Calculated properties

[PBEsol] NaLiTaNbO₆ [No. 146], +1.5% equibiaxial strain in (0001): out-of-plane strain normal to (0001) = -0.791 %
[PBE+U] potassium sodium chromium oxide (KNa₄CrO₄) [No. 31]: magnetization M = 0.3 Bohr magnetons per atom
[PBEsol] Cs₂GeCl₃I₃ [No. 160], +1.5% [0001] uniaxial strain, lateral dimensions fixed: mean distance to the closest neighbouring atom = 2.787 angstrom, shortest bond length from Ge to its first coordination sphere = 2.312 angstrom, longest center-to-vertex distance in the Ge coordination polyhedron = 2.312 angstrom
[LDA] SnSbBr [No. 156]: lowest Γ-point phonon frequency excluding acoustic modes (imaginary reported as negative) = 49.30 1/cm
[HSE06+D3(BJ)] wurtzite GaAs [No. 186]: calculated smallest direct gap = 1.406 eV; vs expt.: GaAs (zincblende, F-43m): band gap 1.42 eV (300 K, spectroscopic ellipsometry)
[PBEsol] yttrium scandium oxide (YSc₃O₆) [No. 146], +2.4% [0001] uniaxial strain, lateral dimensions fixed: strain energy = 3.622 meV atom⁻¹, uniaxial stress σ (positive in tension) = 4.187 GPa
[PET-MAD-S 1.6 (machine-learned potential)] Ta2NbC3 [P-3m1]: volume = 11 A^3/atom
[PW91] copper tantalum sulfide (CuTaS₃) [No. 62], +1.2% equibiaxial strain in (001): orientationally averaged effective hole mass (harmonic average) = 1.005 m0